With GGA-PBEsol, we obtain for Al2GaP2Sb in I-4m2, tetragonal (at 4 GPa) an average volume per atom of 21.8 Å3/atom.

Calculations on Cu3Ti5 in Im-3m, cubic with DFT-LDA yield an average volume per atom of 13.9 Å3/atom.

Calculations on OTa in R-3m, rhombohedral with LDA+SOC yield an average volume per atom of 10.5 Å3/atom. As measured, OTa (Fm-3m) has a volume of 10.81 Å³/atom (diffraction).

Calculations on MgCdPd3Si in R3m with GGA-PBEsol yield an average volume per atom of 15.9 Å3/atom.

With r2SCAN meta-GGA, we obtain for NbPt2 in Immm, orthorhombic (+0.8% biaxial strain in the (001) plane) an average volume per atom of 16.0 Å3/atom. Experimentally, unstrained NbPt2 (Immm) has a volume of 15.60 Å³/atom (diffraction).

With PET-OMAD-S (machine-learned potential), we obtain for MgTe2 in Pnnm, orthorhombic an average volume per atom of 29.5 Å3/atom. Measurements on MgTe2 (Pa-3) find a volume of 28.89 Å³/atom (diffraction).

Calculations on Au4HfMn in P4/mmm, tetragonal (at 16 GPa) with HSE06 hybrid DFT yield an average volume per atom of 16.3 Å3/atom.

Calculations on Cu2HfRh4Zr5 in I4mm, tetragonal (+3% biaxial strain in the (110) plane) with r2SCAN+SOC yield an average volume per atom of 17.7 Å3/atom.

With GGA-PBEsol, we obtain for Au2Ga2SeTe3 in C2, monoclinic (-3.6% biaxial strain in the (001) plane) an average volume per atom of 27.2 Å3/atom.

Calculations on Al4In2N3P3 in P3m1, trigonal with MACE-MPA-0 (machine-learned potential) yield an average volume per atom of 17.3 Å3/atom.

Calculations on CaF6Zr in R-3, rhombohedral with r2SCAN meta-GGA yield an average volume per atom of 19.4 Å3/atom.

Calculations on NaNO3 in R32 with r2SCAN0 yield an average volume per atom of 12.4 Å3/atom. When NaNO3 (R-3c) is measured, the volume is 12.48 Å³/atom (293 K, diffraction).

Calculations on Sc3YAl2N6 in P-3m1 with vdW-DF2 yield an average volume per atom of 11.5 Å3/atom.

Calculations on L10 CoFe with r2SCAN+rVV10 yield an average volume per atom of 11.3 Å3/atom. As measured, CoFe (Pm-3m) has a volume of 11.66 Å³/atom (diffraction).

Calculations on BCd in R-3m, rhombohedral with r2SCAN+rVV10 yield an average volume per atom of 13.4 Å3/atom.

With r2SCAN meta-GGA, we obtain for ordered MgSe0.5S0.5 in P-4m2, tetragonal (1 + 1 superlattice) an average volume per atom of 24.3 Å3/atom.

Calculations on K2SO3 in P-3m1 with OFR2 yield an average volume per atom of 17.4 Å3/atom.

Calculations on FrH3K2 in P-3m1, trigonal with GGA-PBEsol yield an average volume per atom of 25.2 Å3/atom.

With GGA-PBEsol, we obtain for AsGa3InNP2 in Pmm2, orthorhombic (-3% biaxial strain in the (001) plane) an average volume per atom of 18.8 Å3/atom.

With BEEF-vdW, we obtain for Pt2S2Se4Ti in P3m1, trigonal (at 2 GPa) an average volume per atom of 21.1 Å3/atom.

Calculations on cubic Laves phase Cr2Ta (-1% uniaxial strain along [111]) with PET-OMAD-S (machine-learned potential) yield an average volume per atom of 13.4 Å3/atom. Experimentally, unstrained Cr2Ta (P63/mmc) has a volume of 14.11 Å³/atom (diffraction).

With r2SCAN meta-GGA, we obtain for H6OsTh in R-3m, rhombohedral (+3% biaxial strain in the (10-10) plane) an average volume per atom of 9.0 Å3/atom.

Calculations on HLaS2 in P2_1/m, monoclinic (-2% uniaxial strain along [100]) with HISS yield an average volume per atom of 22.2 Å3/atom.

Calculations on CoPtSi4 in P4/mmm (at 6 GPa) with BLYP yield an average volume per atom of 14.9 Å3/atom.